First-principles data

We ran rMS-RPBEl on Hg substituting for Al in Ti2AgAl3 (R-3m) (1 in 12) (remark: doubtful: it includes the strain energy of another functional's geometry) and found that its substitution energy is 0.69 eV.
We ran vdW-DF2 on a (0001) slab of Mn-Ga-Sn compound Mn2Ga2Sn (about 15 Å thick (on the ordered crystal's own axes)) and found that its computed electronic band gap is 0.00 eV.
We ran r²SCAN+rVV10 on InS3Si (C2/m) (remark: doubtful: it includes the strain energy of another functional's geometry) and found that its E_f is -0.73 eV per atom.
We ran r²SCAN+SOC on a La-on-Zr substitution (La_{Zr}) (6-fold site) in AlC2Zr3 MAX phase (1 in 24) and found that its DOS near EF (about ±0.4 eV) is 0.275 states/eV per atom.
Experiment gives BiNbO4 (P-1) a band gap of 3.36 eV (powder, diffuse reflectance). When beta-BiNbO4 is calculated with DFT-r2SCAN, the computed max. energy gap near EF is 3.009 eV and the computed ε(lowest unoccupied) − ε(highest occupied) is 3.009 eV.
When a neutral missing In atom (V_{In}) (11-fold site) in Mg-Ni-In compound MgNiIn5 (P4/mmm) (28-atom cell, from the pure elements) is calculated with PET-OMat-S (machine-learned potential), the defect formation enthalpy ΔHf is 0.37 eV.
When the Y-Sn compound YSn (P21/m) is calculated with DFT-r2SCAN, the ΘD (elastic) is 268.1 K.
When the (110) surface of ZrAgZn2 (Fm-3m) (9.0 Å film) is calculated with DFT-r2SCAN, the vacuum work function is 4.32 eV.
When a neutral missing Mo atom (Va_{Mo}) (8-fold site) in V-Mo-Fe compound V4Mo3Fe (P4/mmm) (32-atom cell, from the pure elements) is calculated with DFT-r2SCAN (remark: doubtful), the defect formation enthalpy ΔHf is 3.71 eV.
When the (100) face of TaVSi (tantalum vanadium silicide) (P4/nmm) (15.8 Å film) is calculated with DFT-r2SCAN, the DOS near EF (about ±0.2 eV) is 0.613 states/eV per atom.
We ran SevenNet-l3i5 (machine-learned potential) on Pt2SnBi (P-6m2) and found that its Voigt–Reuss–Hill shear modulus is 26.10 GPa, its Hill Young's modulus EH is 72.80 GPa, its C11 is 145.6 GPa, its C12 is 102.5 GPa, its C13 is 93.65 GPa and its C33 is 162.5 GPa.
When the neutral La self-interstitial (La_{i}) in La-Pd-In compound LaPd3In2 (P63/mmc) (36-atom cell, from the pure elements) is calculated with PET-OMAD-S (machine-learned potential), the defect formation enthalpy ΔHf is 1.53 eV.
We ran HISS on a Sb-on-Te substitution (Sb_{Te}) (site 4 of 4) in TaV3Te8 (tantalum vanadium telluride) (P-6m2) (1 in 24) (remark: doubtful: the cells may be in different spin or electronic states, so their differences needn't come from the stated change) and found that its total spin moment ms of the cell is 12.07 μ_B and its maximum local spin moment is 2.389 μ_B.
We ran DFT-r2SCAN on a neutral missing Pb atom (V_{Pb}) in K2PbZrTe4 (potassium lead zirconium telluride) (P2/m) (32-atom cell) and found that its avg. 1NN radial relaxation around the defect (+ outward, − inward) is -0.024 Å and its max. displacement of host atoms is 0.110 Å.
We ran TASK on the (11-20) face of CaAuSb (calcium gold antimonide) (P63mc) (4.6 Å film) and found that its EA is 2.49 eV.
When the (001) face of V-Cu-Ga compound V2CuGa (P21/m) (8.3 Å film) is calculated with HISS, the computed electronic band gap is 0.00 eV.